| compound | symmetry | method | remark | result | lab value |
|---|---|---|---|---|---|
| trigonal Hf1 Pt1 S6 Ti1 | P3m1 | HSE06+D3(BJ) | doubtful: it includes the strain energy of another functional's geometry | formation energy -1.29 eV/atom | - |
| trigonal BS (boron monosulfide) | P-3m1 | rev-vdW-DF2 | - | bulk modulus 58 GPa | BS (rhombohedral r-BS, R-3m): bulk modulus = 42.2 GPa (powder, 300 K, synchrotron X-ray diffraction in diamond anvil cell) |